| Formula | Space group | System | Method | V/N [A^3/atom] | observed |
|---|---|---|---|---|---|
| Al2SbAs | P4/mmm | - | r2SCAN | 21.0 | - |
| skutterudite CoSb3 | - | - | HSE06 | 22.7 | volume = 23.05 Å³/atom (diffraction) |
| orthorhombic Hf3InN | Cmcm, no. 63 | - | HSE06 | 17.8 | - |
| monoclinic ordered In0.5Ga0.5As | Cm, no. 8 | under biaxial strain of +0.75% in the (001) plane | HISS | 25.3 | - |
| cubic Al4SbBi3 | P-43m, no. 215 | - | PBEsol | 31.3 | - |
| tetragonal AuAlS2 | P42/m, no. 84 | - | LDA | 22.2 | - |
| Ga4Te2SeS | R3m | - | LDA | 25.2 | - |
| tetragonal Hf2GaSb3 | P-4m2, no. 115 | external pressure of 4.5 GPa | PBEsol | 20.7 | - |
| tetragonal CuHfN2 | I41/amd, no. 141 | - | r2SCAN | 11.4 | - |
| hexagonal WH | P63/mmc, no. 194 | under biaxial strain of -1.5% in the (0001) plane | LAK | 8.9 | - |
| orthorhombic Ca2PF | Pmmn, no. 59 | under biaxial strain of +3% in the (001) plane | PBEsol+D3 | 20.9 | - |
| hexagonal AgCu | P63/mmc, no. 194 | - | PBEsol | 16.0 | - |
| Ag4CdN2 | R-3m | - | LDA | 15.6 | - |
| tetragonal H8N2IBr | P4mm, no. 99 | - | r2SCAN+rVV10 | 12.1 | - |
| rhombohedral TlTaF6 | R-3, no. 148 | - | r2SCAN | 26.2 | - |
| tetragonal Au2InSnBiSb | P-4m2, no. 115 | - | r2SCAN+SOC | 26.1 | - |